AgAu2In in F-43m | PBEsol | volume: 17.9 Å³ per atom
fcc Ni | rSCAN | volume: 10.5 Å³ per atom [expt.: volume 10.94 Å³/atom (diffraction)]
WMoS3Se in P3m1, +1.5% [1-100] uniaxial strain | GFN1-xTB (tight binding) | volume: 17.9 Å³ per atom
BaPtZnGa in R3m | PBE | volume: 25.0 Å³ per atom
Zr2Si4C5 in R-3m | rVV10 | volume: 12.2 Å³ per atom
Zn2SSe in P3m1, +2% [11-20] uniaxial strain | PBE | volume: 22.1 Å³ per atom
HgCd7S6Te2 in P3m1 | Stillinger-Weber (force field) | volume: 26.9 Å³ per atom
L12 Ni3Fe in Pm-3m | r2SCAN | volume: 10.9 Å³ per atom [expt.: volume 11.14 Å³/atom (diffraction)]
CuBiOTe in P4/nmm, biaxial ε∥ = +1%, (001) plane | MACE-MPA-0 (machine-learned potential) | volume: 20.2 Å³ per atom
Ta5Al2C3 in R-3m, biaxial ε∥ = +1%, (0001) plane | r2SCAN | volume: 13.8 Å³ per atom
CaCd2Sb2 in P-3m1 | PET-MAD-S 1.6 (machine-learned potential) | volume: 28.9 Å³ per atom [expt.: volume 28.44 Å³/atom (diffraction)]
Ba2HfReO6 in P4/mmm | PET-OMat-S (machine-learned potential) | volume: 14.1 Å³ per atom
hexagonal FeTe in P6_3/mmc, relaxed from Pnma | SevenNet-0 (machine-learned potential) | volume: 18.3 Å³ per atom [expt.: volume 17.67 Å³/atom (diffraction)]
Pb2TeS in R-3m, +2% [11-20] uniaxial strain | LDA | volume: 28.6 Å³ per atom
TaN in P6_3mc, under an applied pressure of 8 GPa | PBEsol | volume: 12.4 Å³ per atom [expt.: TaN (P6/mmm) at ambient pressure: volume 11.31 Å³/atom (diffraction)]
SbGaSe2Te in R3m | r²SCAN+D3(BJ) | volume: 26.4 Å³ per atom